First-principles data

Crystal	Space group	System	Method	Result	experiment
NbTeI	R3m	-	r2SCAN+rVV10 with independent particles and G0W0's gap, at long wavelengths	zero-frequency birefringence at the independent-particle level 0.797; static refractive index in the independent-particle approximation 3.65	-
PtBaAs	P-6m2	-	r²SCAN	heat of formation -1.14 eV per atom	-
ZnCa<sub>2</sub>P<sub>2</sub>	Cmc2<sub>1</sub>	-	r²SCAN	mean atomic volume 22.0 A^3/atom	-
InNi<sub>2</sub>Sb	P-6m2	-	PBEsol	electrical resistivity at 300 K 7.3 μΩ-cm	-
TiAg<sub>2</sub>O<sub>3</sub>	C2/m	-	HSE06	computed band gap 2.40 eV	-
BiMgK	P4/nmm	element: K	r2SCAN, harmonic	lowest zone-center optical phonon frequency (r2SCAN, negative if imaginary) 58 1/cm; r2SCAN wavenumber of the highest optical mode at Γ excluding the non-analytical term 252 1/cm; r2SCAN frequency of the softest cell-doubling mode (imaginary shown as negative) 20 1/cm; r2SCAN imaginary soft-mode frequency (most negative value, 0 if none) 0 1/cm; upper limit of the r2SCAN phonon spectrum 256 1/cm; centre of gravity of the r²SCAN vibrational density of states 122 1/cm	-
SnInNa<sub>2</sub>	P4/mmm	-	r2SCAN+rVV10	mass per unit volume 4.60 g/cc; energy relative to the most stable decomposition products 72 meV/atom; E<sub>coh</sub> 2.29 eV per atom; electronic density of states at the Fermi level N(E<sub>F</sub>) 0.39 per eV per atom	-
SrBa<sub>2</sub>O<sub>2</sub>	P-3m1	-	r²SCAN	magnetic moment per atom 0.00 Bohr magnetons per atom	-
Li<sub>2</sub>CN<sub>2</sub>	I4/mmm	-	r²SCAN	mean atomic volume 11.6 A^3/atom	volume = 11.78 Å³/atom (diffraction)
Sc<sub>3</sub>IF<sub>8</sub>	P4/mmm	-	r²SCAN	high-frequency dielectric constant 2.55; lowest optical phonon frequency 33 1/cm; max. Gamma-point phonon frequency (incl. LO/TO splitting) 657 1/cm; largest principal refractive index 1.66; maximum principal-axis Born charge Z* for Sc 5.08 e	-
P<sub>4</sub>O<sub>9</sub>	Pm	gap: own, wavelength: 589, thickness: 500	r2SCAN with independent particles and r2SCAN's gap, at long wavelengths	static refractive index in the independent-particle approximation 1.73; zero-frequency birefringence at the independent-particle level 0.129	-
BaLaIn2	P4/mmm	-	r²SCAN	heat of formation -0.58 eV per atom	-